orthorhombic PbIr in Cmcm | DFT (PBEsol) | volume per atom 21 Å³/atom; vs experiment: PbIr (P63/mmc): volume 19.21 Å³/atom (diffraction)
rhombohedral Os4SiGe3 in R3 | hybrid DFT (HSE06) | volume per atom 14 Å³/atom
monoclinic RhNb5 in P2/m | GAM | volume per atom 17 Å³/atom
rhombohedral PtPd2CoSe6 in R-3 | DFT (r2SCAN) | volume per atom 19 Å³/atom
trigonal Zn2CdSTe2 in P3m1 | hybrid DFT (HSE06) | volume per atom 28 Å³/atom
tetragonal Ru5TiSi4 in P4/mmm | DFT (r2SCAN) | volume per atom 13 Å³/atom
trigonal Mn2PbCl6 in P-31m | PET-OMat-S (machine-learned potential) | volume per atom 26 Å³/atom
orthorhombic Al2IrLa in Cmcm | SevenNet-0 (machine-learned potential) | volume per atom 21 Å³/atom
AgCuSb in I4/mmm | MACE-MPA-0 (machine-learned potential) | volume per atom 19 Å³/atom
monoclinic V2NiSe4 in C2/m | SevenNet-l3i5 (machine-learned potential) | volume per atom 17 Å³/atom; vs experiment: volume 17.41 Å³/atom (diffraction)
PbFCl-type zirconium oxide sulfide | rev-vdW-DF2 | volume per atom 14 Å³/atom; vs experiment: ZrOS (P213): volume 15.40 Å³/atom (diffraction)
hexagonal TaZrSi in P-62m | DFT (PBEsol) | volume per atom 18 Å³/atom
K2PtCl6-type rubidium hexachlorotitanate(IV) | PET-OMat-S+D3(BJ) (machine-learned potential) | volume per atom 27 Å³/atom; vs experiment: volume 27.13 Å³/atom (diffraction)
orthorhombic Ba5As2P in Ama2 | DFT (PBEsol) | volume per atom 36 Å³/atom
trigonal Fe2Te in P-3m1 | r2SCAN+rVV10 (remark: doubtful) | volume per atom 19 Å³/atom
K2Rb2CdP2 in R3m | PBEsol+D3(BJ) | volume per atom 35 Å³/atom
Pb3CdSeTe3 in Cm | DFT (r2SCAN) | volume per atom 32 Å³/atom
Sn2GeSiO8 in Imm2 | rigid-ion Morse (force field) | volume per atom 10 Å³/atom
orthorhombic Co2Hf3Ge3 in Cmcm | SevenNet-0 (machine-learned potential) | volume per atom 16 Å³/atom
orthorhombic lanthanum orthoniobate (LaNbO4) in Cmc2_1 | r2SCAN+D3(BJ) | volume per atom 14 Å³/atom; vs experiment: LaNbO4 (C2/c): volume 13.85 Å³/atom (diffraction)
tetragonal In2Ni2Ca in I4/mmm | DFT (r2SCAN) | volume per atom 20 Å³/atom
tetragonal SnCoMg in P4/nmm | DFT (PBEsol) | volume per atom 18 Å³/atom
tetragonal MgBa in P4/mmm | DFT (PBEsol) | volume per atom 39 Å³/atom
rhombohedral Ga2InB2Sb5 in R3m | DFT (PBEsol) | volume per atom 25 Å³/atom